Q: What does PBE give for Pt₂GeSi (P2₁/m)?
A: The formation energy is -0.56 eV/atom.

Task: estimate the PBE result for WP (tungsten phosphide) (P6̄m2).
Answer: formation energy -0.41 eV/atom

Q: What does revPBE give for HfSeTe (P6̄m2) (remark: doubtful: it includes the strain energy of another functional's geometry)?
A: The formation energy is -0.88 eV/atom.

Task: estimate the SevenNet-0 (machine-learned potential) result for Ca₂ZrTiO₆ (R3m).
Answer: formation energy -3.12 eV/atom

Q: What does PBE+D3(BJ) give for Zn₆S₅Se (P3m1) (remark: doubtful: it includes the strain energy of another functional's geometry)?
A: The formation energy is -0.82 eV/atom.

Task: estimate the WC result for AlTaO4 (C2/c) (remark: doubtful: it includes the strain energy of another functional's geometry).
Answer: formation energy -3.01 eV/atom

Q: What does PBE+U give for CsCoCrF₇ (Cmcm)?
A: The formation energy is -2.63 eV/atom.

Task: estimate the PET-OMat-S (machine-learned potential) result for GeS (germanium monosulfide) (P6₃/mmc) (remark: doubtful: it includes the strain energy of another functional's geometry).
Answer: formation energy -0.14 eV/atom
Experiment gives GeS (Pnma) a formation enthalpy of -69 kJ/mol (298 K).

Task: estimate the PBE result for Ni₂InGe (Fm3̄m).
Answer: formation energy -0.04 eV/atom

Task: estimate the PBE result for Ba2Hf2P3I3 (P-6m2).
Answer: formation energy -1.01 eV/atom

Task: estimate the PBEsol result for ZrTiSe₄ (P2₁/m).
Answer: formation energy -1.15 eV/atom

Q: What does LDA give for Sn₄CGe₃ (Amm2)?
A: The formation energy is 0.42 eV/atom.

Task: estimate the PET-MAD-S 1.6 (machine-learned potential) result for HfScB2 (Pmc21).
Answer: formation energy -0.72 eV/atom

Q: What does r2SCAN give for AuAgCd₂ (Pmm2) (remark: doubtful: it includes the strain energy of another functional's geometry)?
A: The formation energy is -0.14 eV/atom.

Task: estimate the PBE result for RuNi₃GeSi₃ (Pm).
Answer: formation energy -0.46 eV/atom

Q: What does LDA give for Ga7N4As3 (R3m)?
A: The formation energy is -0.34 eV/atom.

Q: What does r2SCAN give for Sr₂FeVO₆ (P4/mmm) (remark: doubtful: it includes the strain energy of another functional's geometry)?
A: The formation energy is -2.70 eV/atom.

Q: What does r2SCAN give for YScSi₂O₇ (C2)?
A: The formation energy is -3.52 eV/atom.

Q: What does PBE give for Pb₂BiAsO₆ (P4/mmm) (remark: doubtful: it includes the strain energy of another functional's geometry)?
A: The formation energy is -0.86 eV/atom.

Q: What does rev-vdW-DF2 give for 2H-zinc sulfide (wurtzite starting geometry) (remark: doubtful: it includes the strain energy of another functional's geometry)?
A: The formation energy is -0.90 eV/atom.
When ZnS (phase not stated) is measured, the formation enthalpy is -206 kJ/mol (298 K).

Q: What does rev-vdW-DF2 give for Ge₂SbGaTe₅ (P3m1)?
A: The formation energy is -0.12 eV/atom.

Q: What does PET-OMAD-S (machine-learned potential) give for Ta₂PSbS₂ (Cm)?
A: The formation energy is -0.72 eV/atom.

Task: estimate the PBEsol result for NaH₂As₃O₉ (P1̄).
Answer: formation energy -1.32 eV/atom

Task: estimate the LDA result for NbW (Pm3̄m).
Answer: formation energy -0.06 eV/atom

Task: estimate the r2SCAN result for HfSiO₄ (hafnium silicate) (P312) (remark: doubtful: it includes the strain energy of another functional's geometry).
Answer: formation energy -3.30 eV/atom
In experiments on HfSiO4 (I41/amd), the formation enthalpy is -2050 kJ/mol (powder, 298 K, drop solution calorimetry).

Task: estimate the r2SCAN result for 2H-aluminum nitride.
Answer: formation energy -1.61 eV/atom
Measurements on it find a formation enthalpy of -318 kJ/mol, or -1.648 eV/atom (hexagonal, 298 K).

Q: What does PBE give for Na₃Co₄Si₄ (I4̄3m)?
A: The formation energy is -0.20 eV/atom.

Q: What does PBE give for MoPt2-type VPt₂?
A: The formation energy is -0.56 eV/atom.
Experimentally, it has a formation enthalpy of -111.6 kJ/mol (direct synthesis calorimetry at 1473 K).

Q: What does PBEsol give for Ga₇P₄Sb₃ (Cm) (ordered, space group Cm, 52% unlike pairs) (remark: doubtful: it includes the strain energy of another functional's geometry)?
A: The formation energy is -0.22 eV/atom.

Q: What does PBE+D4 give for Ga₂SeS (P6̄m2)?
A: The formation energy is -0.67 eV/atom.

Task: estimate the r2SCAN result for Zr₆CN₃ (R3).
Answer: formation energy -1.41 eV/atom

Task: estimate the PBEsol result for Sr₂HfSnO₆ (I4/m).
Answer: formation energy -2.88 eV/atom